DFT results

Crystal; Symmetry; Functional; Remark; C33 [GPa]; C44 [GPa]; C66 [GPa]; observed
Ti₃SiC₂ MAX phase; -; rVV10; -; 341; 146; 133; -
Ti2GeC MAX phase; P63/mmc; BEEF-vdW; -; 290; 119; 104; -
AlB2-type TiB₂; P6/mmm; optB86b-vdW; -; 452; 262; 291; C33 440 GPa (hexagonal, single crystal, 298 K), C44 260 GPa (single crystal, dynamic resonance), C66 299 GPa (single crystal, 300 K, rectangular parallelepiped resonance)
C54-TiSi₂; -; r2SCAN+rVV10; -; 435; 79.3; 125; -
cubic BAs; F-43m; r2SCAN+rVV10; -; 292; 159; 159; C44 149 GPa (zinc blende, single crystal, 300 K, picosecond ultrasonics with literature bulk modulus)
beta-HfB₂O₅; -; B3LYP; -; 445; 154; 124; -
K2Mg(CO3)2; R-3m; PBE0; -; 54.9; 13.1; 55.3; -
alpha-quartz-type GaAsO₄; P3₁21; r2SCAN0; -; 97.9; 30.6; 17.4; C33 103.5 GPa (single crystal, Brillouin spectroscopy), C44 30.7 GPa (single crystal, Brillouin spectroscopy), C66 19.2 GPa (experiment quoted from Cambon et al.)
half-Heusler TiNiSn; F-43m; HSE06+D3; -; 278; 82.5; 82.5; -
chalcopyrite CdSnAs2; I-42d; RPBE; -; 60.5; 29.7; 28.6; -
Be3Mn4Si3O12S; P-43n; HSE06+D3; D3 may have made this false; 178; 55.4; 55.4; -
filled skutterudite PrRu₄P₁₂; -; PBE0; -; 332; 118; 118; -
CoF2; P42/mnm; vdW-DF-cx; -; 196; 35.2; 83.1; -
BaB₆; Pm3̄m; revPBE+D3; -; 405; 112; 112; -
CaCu5-type LaNi₅; -; DFT (PBE); -; 260; 61.9; 47.4; C33 230 GPa (hexagonal), C44 59.9 GPa (hexagonal)
hcp Y; P6₃/mmc; revPBE; -; 77.7; 24.5; 25.2; C33 76.9 GPa (295 K, measured values compiled by Hearmon), C44 24.3 GPa (hexagonal, single crystal, 298 K), C66 24.7 GPa (hexagonal, single crystal, 298 K)
NdB₆; Pm3̄m; AM05; -; 480; 64.5; 64.5; C44 59 GPa (single crystal, 200 K, ultrasonic)
hcp Re; P6₃/mmc; DFT (PBEsol); -; 717; 173; 183; C33 682.7 GPa (single crystal, 298 K, adiabatic), C44 168.5 GPa (hcp, single crystal, lowest temperature with data), C66 171.4 GPa (hexagonal, single crystal, 298 K)
half-Heusler LaPdBi; -; r2SCAN0; -; 142; 34.3; 34.3; -
bertrandite (Be₄Si₂O₇(OH)₂); -; r2SCAN0; -; 249; 100; 67.7; -
rock-salt HfC; Fm3̄m; r2SCANh; -; 530; 197; 197; C44 180 GPa (B1 NaCl, 298 K)
EuIrGe₃; I4mm; DFT-LDA; -; 183; 42.5; 46.5; -
Pb; Fm3̄m; revTPSS; -; 56.7; 22.2; 22.2; C44 14.4 GPa (single crystal, 293 K, ultrasonic)
TbB₄; P4/mbm; rVV10; -; 425; 112; 132; -